{"compound": "Zr6In3CAs2", "space_group": "Cm, monoclinic", "method": "LDA", "atomic volume [Å³ per atom]": 20}
{"compound": "Al2BP3", "space_group": "I-4m2, tetragonal", "method": "PET-OMAD-S (machine-learned potential)", "atomic volume [Å³ per atom]": 17}
{"compound": "NiAs-type CrTe", "space_group": "P63/mmc", "observed": "volume = 21.31 Å³/atom (diffraction)", "method": "LDA", "atomic volume [Å³ per atom]": 21}
{"compound": "V2MoIr", "space_group": "P4/mmm", "method": "r2SCAN", "atomic volume [Å³ per atom]": 14}
{"compound": "Ge5Si", "space_group": "P3m1, trigonal", "system": "+0.8% [0001] uniaxial strain", "method": "PET-OMat-S (machine-learned potential)", "atomic volume [Å³ per atom]": 23}
{"compound": "Li2TlCl3", "space_group": "Immm, orthorhombic", "method": "r2SCAN", "atomic volume [Å³ per atom]": 22}
{"compound": "ordered Sr0.5Ca0.5N2", "space_group": "C2, monoclinic", "method": "HSE06", "atomic volume [Å³ per atom]": 14}
{"compound": "TiW2Al2", "space_group": "P4/mbm, tetragonal", "method": "mBEEF", "atomic volume [Å³ per atom]": 15}
{"compound": "BiSbS2F2", "space_group": "Pmn21", "method": "SevenNet-l3i5+D3(BJ) (machine-learned potential)", "atomic volume [Å³ per atom]": 18}
{"compound": "ordered Zr0.5Ti0.5TaB2", "space_group": "Pmm2, orthorhombic", "method": "PET-MAD-S 1.6 (machine-learned potential)", "atomic volume [Å³ per atom]": 12}
{"compound": "AgMn2InTe4", "space_group": "I-42m, tetragonal", "system": "biaxial ε_∥ = -0.75%, (001) plane", "method": "HSE06", "atomic volume [Å³ per atom]": 33}
{"compound": "PbTe", "space_group": "P63/mmc", "observed": "PbTe (Fm-3m): volume = 33.61 Å³/atom (298 K, diffraction)", "method": "PET-OMAD-S (machine-learned potential)", "atomic volume [Å³ per atom]": 34}
{"compound": "MoPd2", "space_group": "Immm, orthorhombic", "method": "EAM (force field)", "atomic volume [Å³ per atom]": 16}
{"compound": "La2Cu", "space_group": "R-3m", "method": "PBEsol", "atomic volume [Å³ per atom]": 27}
{"compound": "HfZrSnSe6", "space_group": "P312", "system": "-1.5% biaxial strain in the (0001) plane", "method": "r²SCAN+D3(BJ)", "atomic volume [Å³ per atom]": 25}
{"compound": "ordered Ga0.2Al0.8As", "space_group": "Cm, monoclinic", "method": "r2SCAN", "atomic volume [Å³ per atom]": 23}